Calculated properties

With WC, we obtain for VSn (P213, cubic) (remark: doubtful: it includes the strain energy of another functional's geometry) a relative total energy (P6/mmm phase taken as zero) of 134.3 meV/atom.
Calculations on PbSn2ZnS4 (Cm, monoclinic) (+3% biaxial (100) strain at constant perpendicular cell length) with DFT-PBEsol (remark: doubtful) yield a static relative permittivity of 31.1.
Calculations on LaRuIrB2 (I-4m2, tetragonal) with HSE12s yield a cell volume per atom of 15.7 Å³/atom.
With HSEsol, we obtain for Rb2AuBr (Fm-3m, cubic) a computed smallest direct gap of 3.720 eV and a hole effective mass mh* harmonically averaged over directions of 0.897 m0.
Calculations on Al7P4As3 (R3m, rhombohedral) with hybrid DFT (HSE06) yield a computed bandgap of 2.04 eV.
With DFT-PBEsol, we obtain for NbPdGe (P63/mmc, hexagonal) a computed bandgap of 0.00 eV.
Calculations on NaBiHf2O6 (R3) with DFT (LDA) yield a hole effective mass mh* harmonically averaged over directions of 2.627 m0.
With DFT (LDA), we obtain for F (R-3m, rhombohedral) (external pressure of 3 GPa) a computed smallest direct gap of 1.954 eV.
With PET-OMAD-S (machine-learned potential), we obtain for In2Al2NP3 (Amm2, orthorhombic) (constrained to the In2Al2NAs3 lattice) a lowest zone-center optical phonon frequency (negative if imaginary) of 53.86 cm-1.
With DFT-PBEsol, we obtain for PtAg3 (Pm-3m, cubic) (+1% strain applied along the [001] axis) an electronic DOS in a window of about ±0.2 eV centered on the Fermi energy of 0.343 states/eV per atom, a Fermi-surface average of vF of 8.389 10⁵ m/s, an E_strain of 0.369 meV/atom and a tension-positive uniaxial stress of 0.753 GPa.
With DFT (r2SCAN), we obtain for rock-salt HfN (Fm-3m, cubic) (-2.4% strain applied along the [111] axis) an electronic DOS in a window of about ±0.2 eV centered on the Fermi energy of 0.285 states/eV per atom, a Fermi-surface average of vF of 11.26 10⁵ m/s, an E_strain of 7.462 meV/atom and a tension-positive uniaxial stress of -8.499 GPa.
Calculations on ordered PtS1.25Te0.75 (P3m1, trigonal) with r2SCAN+rVV10 (remark: without LO-TO splitting) yield a top zone-centre optical mode of 327 cm-1.
With PET-OMat-S (machine-learned potential), we obtain for ZrTi2TaGe2 (P4mm) a cell volume per atom of 17.3 Å³/atom.
With hybrid DFT (HSE06), we obtain for SrIn2Se4 (I422, tetragonal) a computed bandgap of 2.61 eV.
With hybrid DFT (HSE06), we obtain for RhIrCu6 (P4/mmm) (remark: doubtful) an electronic DOS in a window of about ±0.2 eV centered on the Fermi energy of 0.572 states/eV per atom.
Calculations on Ba2BiSbO6 (R-3, rhombohedral) (external pressure of 2 GPa) with hybrid DFT (HSE06) yield a computed smallest direct gap of 4.028 eV.
Calculations on SnC (P3m1, trigonal) (+2.4% biaxial (0001) strain at constant perpendicular cell length) with r2SCAN+D3(BJ)-ATM (remark: doubtful) yield an average electronic part of the relative permittivity of 10.18 and a n_avg (long-wavelength limit, mean over directions) of 3.191.
With DFT-PBEsol, we obtain for MgMnAl (Pmmm) a cell volume per atom of 18.1 Å³/atom.
Calculations on Ti2CSi MAX phase with HISS yield a cell volume per atom of 12.5 Å³/atom.
Calculations on Ta4Ti2C3 (P3m1, trigonal) with DFT (LDA) yield a formation enthalpy of -0.64 eV/atom.
Calculations on ordered ZnS0.6Se0.4 (R3m, rhombohedral) with hybrid DFT (HSE06) (remark: doubtful: it includes the strain energy of another functional's geometry) yield a formation enthalpy of -0.92 eV/atom.
With rVV10, we obtain for CuC4N2H4Cl2 (C2/m) (at 6 GPa) a cell volume per atom of 9.9 Å³/atom. Experimentally, CuC4N2H4Cl2 (C2/m) at ambient pressure has a volume of 11.75 Å³/atom (295 K, diffraction).
With revTPSS, we obtain for ordered Sn0.25Ge0.75Se0.75Te0.25 (Pm, monoclinic) (-2.4% biaxial (001) strain at constant perpendicular cell length) a computed bandgap of 0.22 eV.
Calculations on Mg2Cd4S3Se3 (P3m1, trigonal) (+1% biaxial strain parallel to (0001)) with DFT-PBEsol yield a cell volume per atom of 25.9 Å³/atom.